Calculated properties

Ba<sub>2</sub>SH<sub>2</sub> (P-3m1), at 1.5 GPa by r2SCAN+D3(BJ) => lowest optical phonon at the zone centre (negative if imaginary) 76.03 cm⁻¹, mean electronic relative permittivity 3.980, long-wavelength refractive index (mean over directions) 1.995, birefringence (extraordinary less ordinary index) 0.008
Y<sub>2</sub>InGaN<sub>4</sub> (Amm2) by PET-MAD-S 1.6+D3(BJ) (machine-learned potential) => lowest optical phonon at the zone centre (negative if imaginary) 58.60 cm⁻¹
Sr2CaAu3Si6 (C2/m), on the lattice of Sr2CaPd3Si6 by DFT (r2SCAN) (remark: doubtful: it relaxed to a cell whose proportions differ from the given one's by over 8%) => lowest optical phonon at the zone centre (negative if imaginary) 50.94 cm⁻¹
γ′-gallium monoselenide (R-3m) by rVV10 => lowest optical phonon at the zone centre (negative if imaginary) 55.49 cm⁻¹, mean lattice thermal conductivity at 300 K 11.04 W/(m K), lattice thermal conductivity across the c axis at 300 K 15.56 W/(m K), mean lattice thermal conductivity at 300 K with a single isotope of each element 11.46 W/(m K); vs experiment: GaSe (P-6m2): thermal conductivity = 16.2 W/(m K) (single crystal, in the basal plane, 300 K, read from curves of Guseinov & Rasulov 1966); GaSe (phase not stated): thermal conductivity = 9 W/(m K) (in the basal plane)
BaSrZnAs2 (Cmc21) by hybrid DFT (HSE06) => lowest optical phonon at the zone centre (negative if imaginary) 60.52 cm⁻¹
CdZn<sub>2</sub>HgSeTe<sub>3</sub> (Cm), +1% biaxial strain in the (001) plane by PET-OMAD-S+D3(BJ) (machine-learned potential) => lowest optical phonon at the zone centre (negative if imaginary) 19.58 cm⁻¹
MgCu<sub>2</sub>SiS<sub>4</sub> (I-42m), +2.25% biaxial strain in the (001) plane by r2SCAN+D3(BJ) => lowest optical phonon at the zone centre (negative if imaginary) 87.89 cm⁻¹, mean electronic relative permittivity 6.083, long-wavelength refractive index (mean over directions) 2.466, birefringence (extraordinary less ordinary index) 0.038
Mg2Cd3SSe4 (Imm2) by DFT (PBEsol) => lowest optical phonon at the zone centre (negative if imaginary) 35.13 cm⁻¹
GaAl<sub>4</sub>N<sub>2</sub>P<sub>3</sub> (I-4m2) by SG4 => lowest optical phonon at the zone centre (negative if imaginary) 82.31 cm⁻¹
Au<sub>4</sub>AgSn<sub>3</sub> (Pmm2), +2% uniaxial strain along [001] by DFT (PBEsol) => lowest optical phonon at the zone centre (negative if imaginary) 25.07 cm⁻¹
TiSiC<sub>2</sub> (P-4m2), +2% uniaxial strain along [001] by DFT (r2SCAN) => lowest optical phonon at the zone centre (negative if imaginary) 142.9 cm⁻¹
ZrPtNi<sub>4</sub> (F-43m), at 7.5 GPa by MACE-MPA-0 (machine-learned potential) => lowest optical phonon at the zone centre (negative if imaginary) 112.0 cm⁻¹
Li4CuNI2 (Immm) by DFT (r2SCAN) => lowest optical phonon at the zone centre (negative if imaginary) 55.20 cm⁻¹
VWPd<sub>2</sub> (Cmmm) by SevenNet-0 (machine-learned potential) => lowest optical phonon at the zone centre (negative if imaginary) -119.0 cm⁻¹
Ta<sub>3</sub>PtN (Pmmm) by DFT (PBEsol) => lowest optical phonon at the zone centre (negative if imaginary) 74.03 cm⁻¹
InAl4PAs4 (Imm2) by DFT (PBEsol) => lowest optical phonon at the zone centre (negative if imaginary) 52.01 cm⁻¹
TaCoGe (P4/nmm) by hybrid DFT (HSE06) => lowest optical phonon at the zone centre (negative if imaginary) 92.26 cm⁻¹
SnCuGe (F-43m) by PET-OMat-S (machine-learned potential) => lowest optical phonon at the zone centre (negative if imaginary) 106.4 cm⁻¹
Al<sub>4</sub>AsP<sub>3</sub> (P3m1) by DFT (LDA) => lowest optical phonon at the zone centre (negative if imaginary) 68.63 cm⁻¹
Ni6Te3Se (R3), on the lattice of Pd6Te3Se by MACE-MPA-0 (machine-learned potential) => lowest optical phonon at the zone centre (negative if imaginary) 71.96 cm⁻¹
La2O2Te (P-3m1) by DFT (r2SCAN) => lowest optical phonon at the zone centre (negative if imaginary) 99.30 cm⁻¹
L21 MnCo<sub>2</sub>Al by hybrid DFT (HSE06) (remark: doubtful) => lowest optical phonon at the zone centre (negative if imaginary) 182.0 cm⁻¹
LaGaSe2 (R-3m) by DFT (PBEsol) => lowest optical phonon at the zone centre (negative if imaginary) 62.22 cm⁻¹, mean electronic relative permittivity 9.448, long-wavelength refractive index (mean over directions) 3.074
AuAg<sub>4</sub> (Immm) by hybrid DFT (HSE06) => lowest optical phonon at the zone centre (negative if imaginary) 48.87 cm⁻¹
SrAu<sub>2</sub>Si<sub>2</sub> (I4/mmm) by optPBE-vdW => lowest optical phonon at the zone centre (negative if imaginary) 46.89 cm⁻¹
KRb₃Sr₄Bi₄ (No. 107), +2.4% biaxial strain parallel to (001) by DFT (r2SCAN) => lowest optical phonon at the zone centre (negative if imaginary) 18.60 cm⁻¹
Bi<sub>2</sub>S<sub>2</sub>Se (R-3m) by rVV10 => lowest optical phonon at the zone centre (negative if imaginary) 41.48 cm⁻¹, mean lattice thermal conductivity at 300 K 2.210 W/(m K), lattice thermal conductivity across the c axis at 300 K 2.849 W/(m K), lattice thermal conductivity along the c axis at 300 K 0.933 W/(m K), mean lattice thermal conductivity at 300 K with a single isotope of each element 2.217 W/(m K); vs experiment: Bi2S2Se (Pnma): thermal conductivity = 0.72 W/(m K) (polycrystal, 98% dense, 295 K, less the electrons' part, laser flash)
beryllium peroxide (Pa-3) by DFT (PBEsol) => lowest optical phonon at the zone centre (negative if imaginary) 368.0 cm⁻¹, mean electronic relative permittivity 3.808, long-wavelength refractive index (mean over directions) 1.951, birefringence (extraordinary less ordinary index) 0.000
Ti<sub>4</sub>CuAl<sub>3</sub> (P3m1) by SevenNet-l3i5 (machine-learned potential) => lowest optical phonon at the zone centre (negative if imaginary) 43.05 cm⁻¹
CuNb<sub>2</sub>Sb<sub>3</sub> (P-4m2) by DFT (PBEsol) => lowest optical phonon at the zone centre (negative if imaginary) 91.66 cm⁻¹
ScTi2InC (P4/mmm) by SOGGA => lowest optical phonon at the zone centre (negative if imaginary) 144.7 cm⁻¹
Cu2ZnI4 (I-42m) by hybrid DFT (HSE06) => lowest optical phonon at the zone centre (negative if imaginary) 47.05 cm⁻¹